Simulation summary

We ran DD-RSH-CAM on wolframite-type MoMgO4 and found that its theoretical band gap is 4.93 eV. Measurements on MoMgO4 (C2/m) find an optical gap of 4.97 eV (the energy at which the edge's Urbach tails converge, from 100 to 500 K, by optical absorption, on a single crystal).
When Ta substituting for Ti in MgTiPd in P4/nmm (1 in 8) is calculated with PBEsol, the density of states within about 0.4 eV of the Fermi level is 0.564 states/eV per atom.
When a Se dopant on a P site (site 5 of 7) in Al5Ga2P7 in R3m, #160 (1 in 21) is calculated with HSE06, the theoretical widest gap near the Fermi level is 1.853 eV and the theoretical gap between filled and empty levels is 0.000 eV.
When a neutral missing Au atom (site 1 of 3) in AlAu8 in C2/m, #12 (27-atom cell) is calculated with PBEsol, the density of states within about 0.4 eV of the Fermi level is 0.321 states/eV per atom.
When neutral antisite Mg on the Sr sublattice (next to 8 Mg, 5 Sr and 1 Y) in YMg4Sr3 in P4/mmm, #123 (32-atom cell, from the pure elements) is calculated with PET-OMat-S (machine-learned potential), the formation energy is 0.33 eV.
We ran PET-OMat-S (machine-learned potential) on a (11-20) slab of Mo2ZrSiC4 in P3m1, #156 (5.1 Å film) and found that its surface energy is 1.91 J/m².
We ran PBEsol on Cs2SrZn2Se4 in C2/m (remark: doubtful) and found that its hole mass (harmonic mean over directions) is 0.624 m_e.
We ran HSEsol on Co4Hf3Ge4 in C2/m, #12 and found that its density of states within about 0.4 eV of the Fermi level is 0.364 states/eV per atom.
We ran PBEsol on a neutral missing Ta atom in ordered Ta0.5Nb0.5Co2 in P-6m2, #187 (36-atom cell, from the pure elements) and found that its formation energy is 2.60 eV.
When Pd6CoMg in P4/mmm, #123 is calculated with PBEsol+SOC, the density of states within about 0.4 eV of the Fermi level is 1.114 states/eV per atom, the largest spin moment on one atom is 2.014 μB and the largest orbital moment on one atom, in size is 0.094 μB.
When neutral interstitial N in Cu4Sr2GeAs3 in P-4m2, #115 (30-atom cell) is calculated with PBEsol, the density of states within about 0.4 eV of the Fermi level is 0.304 states/eV per atom.
We ran SCAN on Au substituting for Zn in MgHg2ZnTe4 in P3m1 (1 in 4) and found that its theoretical gap between filled and empty levels is 0.000 eV.
We ran r²SCAN on a Ge dopant on a W site in monoclinic WZnO4 (1 in 4) and found that its lattice constant a is 4.629 Å, its lattice constant b is 5.705 Å, its lattice constant c is 4.935 Å, its mean distance from the doped site to its 6 nearest neighbours is 1.896 Å and its change in volume per atom is -0.880 %.
When Ca2ScPt7P3 in I-4m2 is calculated with HSE06, the density of states within about 0.4 eV of the Fermi level is 0.250 states/eV per atom.
We ran EAM (force field) on a (100) slab of CuAg in P4/nmm, #129 (5.7 Å film) and found that its surface energy is 1.17 J/m².
When Sb2SeTe2 in P2/m, #10 is calculated with PET-OMAD-S+D3(BJ) (machine-learned potential), the lowest optical phonon at the zone centre (negative if imaginary) is 24.59 cm⁻¹.
When a (001) slab of Pd4Ti in I4/m, #87 (7.7 Å film) is calculated with r²SCAN, the mean distance to the nearest neighbour is 2.621 Å, the distance between the film's outermost nuclei is 5.750 Å and the shortest distance between two atoms is 2.543 Å.
When a (110) slab of Au3LaSr in Cmcm, #63 (7.9 Å film) is calculated with r²SCAN, the surface energy is 0.88 J/m².
When a neutral missing Se atom (4-fold site) in HfCu2Tl2Se4 in C2/m, #12 (27-atom cell) is calculated with HSE06, the theoretical widest gap near the Fermi level is 1.132 eV and the theoretical gap between filled and empty levels is 1.132 eV.
We ran PET-OMat-S (machine-learned potential) on an Ag dopant on a Mg site in zinc blende MgSe (1 in 27) and found that its substitution energy is 2.50 eV.
We ran HSE06 on a W dopant on a Ca site in CaF2 in Pnma, #62 (1 in 8) (remark: doubtful: it includes the strain energy of another functional's geometry) and found that its substitution energy is 9.83 eV.
We ran PBEsol on a (100) slab of ZnCa2O3 in Cmc2_1, #36 (11.2 Å film) and found that its surface energy is 0.83 J/m².
When a neutral Al vacancy (site 2 of 3) in ScAlN2 in P4mm (48-atom cell) is calculated with r²SCAN+D3(BJ)-ATM (remark: doubtful: the moment doesn't fit the electron count, so bands are partly filled on this k-mesh), the net spin moment of the cell is 2.223 μB and the largest spin moment on one atom is 0.486 μB.
When a Sn dopant on an As site in AlIn3P2As2 in Cmm2, #35 (1 in 8) is calculated with optB88-vdW (remark: doubtful: it includes the strain energy of another functional's geometry), the substitution energy is 1.69 eV.